{"compound": "CoAl₆Si₂", "space_group": "P31m", "system": "neutral Al_Si defect, 27-atom cell, from the pure elements", "method": "r²SCAN+rVV10", "remark": "doubtful: it includes the strain energy of another functional's geometry", "formation energy [eV]": 0.40}
{"compound": "Ca₃Ag₂Zn₂P₄", "space_group": "P3̄m1", "system": "La_Ca defect (next to 3 Ag, 6 P and 3 Zn), 1 in 9", "method": "r2SCAN", "substitution energy [eV]": -0.10}
{"compound": "Cu₂ZnI₄", "space_group": "P4̄2m", "system": "neutral V_Zn defect, 28-atom cell", "method": "r²SCAN+D3(BJ)", "calculated widest gap near the Fermi level [eV]": 2.076, "calculated gap between filled and empty levels [eV]": 0.000, "measured": "Cu2ZnI4 (I-42m): band gap 3.1 eV (film, optical absorption)"}
{"compound": "MgCdZnSe3", "space_group": "P3m1", "system": "In substituting for Zn (site 2 of 2), 1 in 6", "method": "HSE06", "remark": "doubtful", "net spin moment of the cell [μB]": 0.500, "largest spin moment on one atom [μB]": 0.154}